DFT results

As2Sb2S3Te3 (P2/m) by BEEF-vdW => volume 28 Å³ per atom
orthorhombic PdSn, +1.6% [010] uniaxial strain by PET-MAD-S 1.6 (machine-learned potential) => volume 20 Å³ per atom; vs expt.: unstrained PdSn (Pnma): volume = 18.74 Å³/atom (diffraction)
orthorhombic Co3Zn2B2 (Cmmm, #65), opposite spins on successive (001) layers by HSE06 hybrid DFT (remark: doubtful: the cell isn't fully relaxed) => volume 10 Å³ per atom
monoclinic ordered Cd0.5Hg0.25Zn0.25Te (Cm, #8) by HSE06 hybrid DFT => volume 34 Å³ per atom
cubic barium metatitanate by SevenNet-l3i5 (machine-learned potential) => volume 13 Å³ per atom; vs expt.: volume = 12.87 Å³/atom (diffraction)
monoclinic Ge6Se5Te (C2/m, #12), under 0.5 GPa pressure by BEEF-vdW => volume 25 Å³ per atom
tetragonal Fe3SnCd2 (P4/mmm, #123) by DFT-LDA (remark: doubtful: it relaxed to a cell whose proportions differ from the given one's by over 8%) => volume 14 Å³ per atom
Ag2O (Pnma) by PET-OMAD-S (machine-learned potential) => volume 14 Å³ per atom; vs expt.: Ag2O (Pn-3m): volume = 17.50 Å³/atom (diffraction)